Calculated properties

We ran DFT-PBEsol on B11 ZrAg [P4/nmm] and found that its electronic density of states near the Fermi level (within about 0.2 eV) is 0.554 states/eV per atom and its ⟨vF⟩ is 5.028 10⁵ m/s.
We ran DFT-PBEsol on Ni6FeMn [Fm-3m, No. 225] and found that its V/N is 10.7 Å³/atom.
We ran SevenNet-l3i5 (machine-learned potential) on Cu3NaO2 [R-3m, No. 166] (remark: without LO-TO splitting) and found that its maximum zone-center phonon frequency (no LO-TO splitting) is 545 1/cm.
When InAuCs2Br6 [Fm-3m, No. 225] is calculated with MACE-MPA-0 (machine-learned potential), the V/N is 35.3 Å³/atom.
When Al3AsSb2 [P3m1, No. 156] is calculated with DFT-PBE, the V/N is 28.3 Å³/atom.
When unstrained BeTe (zinc blende, F-43m) is measured, the band gap is 2.8 eV (300 K, indirect, optical reflection). We ran DFT-PBEsol on wurtzite BeTe (-1.5% (0001) biaxial strain) and found that its theoretical energy band gap is 2.07 eV.
When Al2GaIn2P5 [R3m, No. 160] (+1% (10-10) biaxial strain) is calculated with DFT-PBEsol, the unit-cell edge length c is 49.31 Å, the ρ is 3.739 g/cc, the average distance from each atom to its closest neighbor is 2.404 Å, the minimum distance from P to its nearest neighbors is 2.362 Å, the longest P bond length in the first coordination shell is 2.561 Å and the out-of-plane strain ε⊥ for the (10-10) orientation is -0.704 %.
As measured, ZnO (P63mc) has a volume of 11.90 Å³/atom (298 K, diffraction). We ran PBE+U on zinc blende ZnO and found that its V/N is 12.3 Å³/atom.
When Co2CaO4 (Pnma) is measured, a = 8.789, b = 2.901, c = 10.282 Å (powder X-ray diffraction, on the paper's own axes). When CaFe2O4-type Co2CaO4 (ε_[100] = -0.5%, uniaxial) is calculated with DFT-r2SCAN, the unit-cell parameter a is 8.736 Å, the length of lattice vector b is 2.907 Å, the unit-cell edge length c is 10.28 Å, the ρ is 5.646 g/cc, the average distance from each atom to its closest neighbor is 1.971 Å and the minimum distance from Ca to its nearest neighbors is 2.321 Å.
When ZrHfSi2O8 [Amm2, No. 38] (external pressure of 1.5 GPa) is calculated with PBE+D3(BJ), the theoretical direct band gap is 3.029 eV.
Measurements on TiO2 (P42/mnm) find a highest zone-centre phonon of 826 cm⁻¹ (rutile, B2g, highest Raman-active mode). When rutile TiO2 [P42/mnm] is calculated with GFN1-xTB (tight binding) (remark: without LO-TO splitting), the maximum zone-center phonon frequency (no LO-TO splitting) is 668 1/cm.
We ran PET-MAD-S 1.6 (machine-learned potential) on InSc3N4 [C2/m, No. 12] (42% unlike-species pairs, C2/m ordering) and found that its formation energy per atom is -1.64 eV atom⁻¹.
When LuLaRu6Si4 [P6/mmm] (-3% biaxial strain in the (0001) plane) is calculated with DFT-r2SCAN, the out-of-plane strain ε⊥ for the (0001) orientation is 2.501 %.
When hcp Fe is calculated with WC, the electronic density of states near the Fermi level (within about 0.2 eV) is 1.184 states/eV per atom and the ⟨vF⟩ is 3.791 10⁵ m/s.
When SnPb3Se4 [P4/mmm, No. 123] (ε_[110] = +0.8%, uniaxial) is calculated with DFT-HSE06 (remark: doubtful: it includes the strain energy of another functional's geometry), the energy relative to the unstrained structure is 2.256 meV atom⁻¹.
We ran DFT-PBE on NiPdCo [P3m1, No. 156] and found that its magnetic moment is 0.94 μB/atom.
When alpha-NaFeO2-type SrHfN2 [R-3m] is calculated with PET-OMat-S (machine-learned potential), the modulus of rigidity (Hill average) is 110.2 GPa, the E_VRH is 265.9 GPa, the elastic stiffness constant C11 is 312.1 GPa, the elastic stiffness constant C12 is 79.94 GPa, the elastic stiffness constant C13 is 63.82 GPa and the elastic stiffness constant C33 is 321.6 GPa.
When ZnCuO2 [Pmc2_1, No. 26] is calculated with DFT-PBE, the electronic density of states near the Fermi level (within about 0.2 eV) is 0.731 states/eV per atom, the spin polarisation in the vicinity of the Fermi level is -70.92 % and the largest local magnetic moment (spin contribution) is 0.565 μB.
Experiment gives NbTe4 (P4/mcc) a = 6.499, c = 6.837 Å (tP10 subcell, subcell of the true structure). When NbTe4 [P4/mcc, No. 124] is calculated with DFT-PBE, the ρ is 6.595 g/cc, the average distance from each atom to its closest neighbor is 2.902 Å, the unit-cell parameter a is 6.623 Å, the unit-cell edge length c is 6.926 Å and the average distance from the Nb site to its 8 nearest neighbors is 2.902 Å.
When NiZrSi2 [Pmc2_1, No. 26] (+1.5% (100) biaxial strain) is calculated with DFT-PBEsol, the theoretical energy band gap is 0.00 eV.
When face-centered cubic Mo is calculated with DFT (LDA), the electronic density of states near the Fermi level (within about 0.2 eV) is 1.264 states/eV per atom and the ⟨vF⟩ is 5.426 10⁵ m/s.
When Ge3Si3N8 [P-6, No. 174] (+1.5% (0001) biaxial strain) is calculated with MS2, the electron effective mass m* is 0.33 mₑ.
We ran GFN1-xTB (tight binding) on In3BP2As2 [R3m, No. 160] (remark: without LO-TO splitting) and found that its maximum zone-center phonon frequency (no LO-TO splitting) is 622 1/cm.
When HfMo3N4 [C2/m] (+3.6% uniaxial strain along [100]) is calculated with DFT (LDA), the electronic density of states near the Fermi level (within about 0.2 eV) is 0.424 states/eV per atom.